β-silver monoiodide (space group P63mc, No. 186) by GGA-PBEsol => elastic constant C33 48.44 GPa, elastic constant C44 5.45 GPa, Poisson's ratio (Hill average) 0.412, longitudinal speed of sound in a polycrystal 2.710 km/s, transverse speed of sound in a polycrystal 1.047 km/s, elastic Debye temperature 109.7 K [experiment: C33 = 35.4 GPa (wurtzite, 298 K), C44 = 3.73 GPa (295 K), Poisson's ratio = 0.4 (β), Debye temperature = 116 K (β, single crystal); AgI (B3, F-43m): longitudinal speed of sound = 2.28 km/s (polycrystal); AgI (phase not stated): transverse speed of sound = 0.88 km/s (298 K)]
lutetium orthoarsenate (LuAsO4) (space group I41/amd, No. 141) by GGA-PBEsol => elastic constant C33 341.1 GPa, elastic constant C44 69.12 GPa, Poisson's ratio (Hill average) 0.309, longitudinal speed of sound in a polycrystal 5.817 km/s, transverse speed of sound in a polycrystal 3.058 km/s, elastic Debye temperature 436.8 K
AlBN2 (space group R3m), +1.6% biaxial strain in the (0001) plane by GGA-PBEsol => elastic constant C33 634.0 GPa, elastic constant C44 123.2 GPa, energy relative to the unstrained cell 7.182 meV/atom, mean in-plane stress, positive in tension 8.611 GPa, Poisson's ratio (Hill average) 0.267, longitudinal speed of sound in a polycrystal 11.04 km/s
chalcopyrite-type LiPN2 by GGA-PBEsol => elastic constant C33 203.0 GPa, elastic constant C44 152.8 GPa, Poisson's ratio (Hill average) 0.213, longitudinal speed of sound in a polycrystal 9.563 km/s, transverse speed of sound in a polycrystal 5.775 km/s, elastic Debye temperature 903.4 K
B2AlN3 (space group I-4m2, No. 119) by GGA-PBEsol => elastic constant C33 606.7 GPa, elastic constant C44 240.4 GPa, Poisson's ratio (Hill average) 0.205, Vickers hardness (empirical estimate) 33.52 GPa, longitudinal speed of sound in a polycrystal 13.17 km/s, transverse speed of sound in a polycrystal 8.025 km/s
Zr2HfCN2 (space group P-3m1, No. 164) by GGA-PBEsol => elastic constant C33 445.7 GPa, elastic constant C44 196.7 GPa, Drude plasma energy (mean over directions) 6.807 eV, Drude plasma energy (in the basal plane) 7.066 eV, Drude plasma energy (along c) 6.255 eV, resistivity times mean free path, ρλ (mean over directions) 9.347 10⁻¹⁶ Ω m²
Zn2SeTe (space group P-4m2, No. 115) by GGA-PBEsol => elastic constant C33 76.65 GPa, elastic constant C44 34.42 GPa, Poisson's ratio (Hill average) 0.303, longitudinal speed of sound in a polycrystal 4.040 km/s, transverse speed of sound in a polycrystal 2.147 km/s, elastic Debye temperature 243.8 K
hafnium zirconium carbide Hf2ZrC3 (space group I4/mmm, No. 139) by GGA-PBEsol => elastic constant C33 533.2 GPa, elastic constant C44 167.2 GPa, Poisson's ratio (Hill average) 0.203, longitudinal speed of sound in a polycrystal 6.758 km/s, transverse speed of sound in a polycrystal 4.126 km/s, elastic Debye temperature 586.3 K
hafnium zirconium nitride HfZr2N3 (space group I4/mmm, No. 139) by GGA-PBEsol => elastic constant C33 605.8 GPa, elastic constant C44 124.1 GPa, Poisson's ratio (Hill average) 0.251, longitudinal speed of sound in a polycrystal 7.198 km/s, transverse speed of sound in a polycrystal 4.150 km/s, elastic Debye temperature 605.2 K
GaBAs2 (space group R3m, No. 160), (0001) biaxial strain, ε = +1.6% by GGA-PBEsol => elastic constant C33 213.7 GPa, elastic constant C44 58.33 GPa, energy relative to the unstrained cell 4.979 meV/atom, mean in-plane stress, positive in tension 3.054 GPa, Poisson's ratio (Hill average) 0.204, longitudinal speed of sound in a polycrystal 5.645 km/s
CdZnS2 (space group P-4m2) by GGA-PBEsol => elastic constant C33 92.95 GPa, elastic constant C44 33.69 GPa, Poisson's ratio (Hill average) 0.344, longitudinal speed of sound in a polycrystal 4.713 km/s, transverse speed of sound in a polycrystal 2.299 km/s, elastic Debye temperature 274.9 K
BaCO3 (space group R3m), +4.5% uniaxial strain along [0001] by GGA-PBEsol => elastic constant C33 43.66 GPa, elastic constant C44 19.15 GPa, energy relative to the unstrained cell 2.012 meV/atom, uniaxial stress, positive in tension 1.167 GPa, Poisson's ratio (Hill average) 0.290, longitudinal speed of sound in a polycrystal 4.302 km/s